Simulation summary

At the HISS level, BaCaMnO4 (I4mm) (on the lattice of BaSrMnO4) shows a largest on-site spin moment of 2.776 μ_B. According to Hartree-Fock, cubic perovskite TlNiF3 (Pm-3m) (+1% biaxial strain in the (110) plane) has a largest on-site spin moment of 1.919 μ_B. According to DFT-PBEsol, V2CrC6 (P6/mmm) (on the lattice of V2CrB6) (remark: doubtful) has a largest on-site spin moment of 1.144 μ_B. At the DFT-HSE06 level, Co2Pt (Cmcm) (spins up-up-down-down) shows a largest on-site spin moment of 2.191 μ_B. At the HSE03 level, TiTa2VS8 (P2/m) (on the lattice of HfTa2VS8) shows a largest on-site spin moment of 1.771 μ_B. At the AM05 level, HfCr2In (P4/mmm) (remark: not the ground state) shows a largest on-site spin moment of 2.346 μ_B. At the DFT-PBEsol level, Ba2MnP2O8 (C2/m) shows a largest on-site spin moment of 4.179 μ_B. According to DFT-HSE06, CaMnSb2 (P4/nmm) (+3% biaxial strain in the (001) plane) has a largest on-site spin moment of 4.311 μ_B. According to DFT-HSE06, rosiaite-type manganese(II) antimonate has a largest on-site spin moment of 4.632 μ_B. As measured, MnSb2O6 (trigonal chiral P321) has an ordered moment of 4.6 μB (for Mn, 2.6 K, neutron powder diffraction). According to DFT-PBEsol, AgTlMnTe2 (F222) (at 1.5 GPa) has a largest on-site spin moment of 3.857 μ_B. At the DFT-r2SCAN level, La2NiVO6 (R-3) (at 4.5 GPa) shows a largest on-site spin moment of 1.633 μ_B. According to DFT-PBEsol, MgMn3Hg2Te6 (C2) has a largest on-site spin moment of 4.247 μ_B.